- half-Heusler TiCoSb, +2.4% biaxial strain in the (001) plane: GLLB-SC m_h* (harmonic average over directions) 0.708 m_0; vs expt.: unstrained TiCoSb (half-Heusler C1b, F-43m): hole mass 1.9 m_e (single crystal, heavy holes, ARPES)
- wurtzite AlN (No. 186), at 3 GPa: PBE m_h* (harmonic average over directions) 0.665 m_0
- Al2PSb (P3m1), at 0.5 GPa: PBEsol (remark: doubtful: the gap is so narrow that the bands may be inverted) m_h* (harmonic average over directions) 0.264 m_0
- rock-salt CaS (Fm-3m), +2% uniaxial strain along [001], other dimensions held: PBEsol+D3 m_h* (harmonic average over directions) 0.462 m_0